Simulation summary

At the DFT (r2SCAN) level, a Mo(Hg) center in stannite-type Cu2HgGeS4 (1 in 4) shows a substitution energy of 0.93 eV. Experiment gives In0.5Al0.5P (zincblende random alloy, F-43m) a smallest direct gap of 2.6 eV (film, low-temperature optical absorption). According to hybrid DFT (HSE06), ordered In0.5Al0.5P (space group Cm, #8) has a calculated widest DOS gap near the Fermi level EF of 2.264 eV and a calculated electronic gap between occupied and empty levels of 2.264 eV. According to DFT (r2SCAN), Hf3Co2Si2Ge (space group Cmc2_1, #36) has a formation energy from the elements of -0.74 eV/atom. According to PET-OMat-S (machine-learned potential), a Nb(Ti) center in titanium tungsten platinum silicide (TiWPt2Si4) (space group P4/mmm, #123) (1 in 4) has a substitution energy of 0.34 eV.